| Crystal | Symmetry | System | Theory | Remark | Volume per atom [Å³/atom] | observed |
|---|---|---|---|---|---|---|
| LaHS2 | P21/m | uniaxial strain ∥ [100]: -2% | HSE06 | - | 22.3 | - |
| Cu2GaAl3 | P-4m2 | - | GAM | - | 16.2 | - |
| Ga3AlNAs3 | Pmm2 | - | LDA | - | 18.6 | - |
| MgTi2O4 | Fd-3m | uniaxial strain ∥ [001]: +2% | r2SCAN-L | - | 10.9 | - |
| MgPdGa | P-6m2 | - | HSE12 | - | 16.5 | - |
| Rb2ZrCl2Br4 | C2/m | uniaxial strain ∥ [010]: -2% | PBEsol | - | 31.2 | - |
| orthorhombic hydrogen chloride | - | 1 GPa | r2SCAN+D3(BJ) | - | 16.7 | HCl (Cmc21) at ambient pressure: volume = 19.77 Å³/atom (diffraction) |
| Al5P3As2 | I-4m2 | - | PBEsol | - | 21.4 | - |
| GaAlP2 | R3m | - | SevenNet-l3i5 (machine-learned potential) | - | 20.8 | - |
| NaAuS3 | C2/c | - | PBEsol | - | 22.9 | - |
| NaLi2AcP2 | P-3m1 | - | PET-OMat-S+D3(BJ) (machine-learned potential) | - | 18.7 | - |
| LaIn2O4I | P4/mmm | - | MACE-MPA-0 (machine-learned potential) | - | 18.0 | - |
| MgZn3O4 | Cmmm | - | LDA | - | 9.3 | - |
| AgSc2AsSe2 | I-4m2 | - | LDA | - | 26.0 | - |
| antifluorite rubidium oxide | Fm-3m | - | HSE06 | - | 26.0 | volume = 25.52 Å³/atom (diffraction) |
| Hg4ZnSSe4 | R3m | - | r²SCAN | - | 27.4 | - |
| Cd2SO | Pmc21 | - | PET-MAD-S 1.6 (machine-learned potential) | - | 20.1 | - |
| TaV2SiC4 | P3m1 | (10-10)-plane biaxial strain: +2% | HSE06 | - | 11.9 | - |
| Hf3S2Se2Te2 | P3m1 | (0001)-plane biaxial strain: -0.75% | r2SCAN+D3(BJ) | - | 25.7 | - |
| MgMnNi4Au2N2 | I4/mmm | - | r2SCAN+rVV10 | not the ground state | 11.6 | - |
| Cd2Mg2STe3 | P3m1 | - | PBEsol | - | 31.0 | - |
| TaMoSe2Te2 | P3m1 | (0001)-plane biaxial strain: +0.8% | r2SCAN+rVV10 | - | 24.3 | - |
| YNi2Ga | R-3m | - | SevenNet-l3i5 (machine-learned potential) | - | 16.9 | - |
| MgPbBeSnTe4 | P2/m | - | r²SCAN | - | 28.0 | - |
| YNiCu | P-6m2 | - | HSE06 | - | 17.8 | - |
| CsBaSb | P4/nmm | - | PBEsol | - | 50.3 | - |
| PdNi2Ga | P4/mmm | - | HSE06 | doubtful: it relaxed to a cell whose proportions differ from the given one's by over 8% | 12.9 | - |
| Ba2P | Pnnm | - | WC | - | 43.6 | - |
| MgYScHfO6 | R3 | (0001)-plane biaxial strain: -3.6% | MACE-MPA-0+D3(BJ) (machine-learned potential) | - | 11.7 | - |
| lanthanum yttrium oxide | P3m1 | (0001)-plane biaxial strain: -2.25% | PET-OMat-S (machine-learned potential) | - | 14.9 | - |
| InGaSSe2 | R3m | - | r2SCAN+D3(BJ) | - | 24.4 | - |
| Pd3Sn | R-3m | - | r²SCAN | - | 16.0 | Pd3Sn (Pm-3m): volume = 15.71 Å³/atom (diffraction) |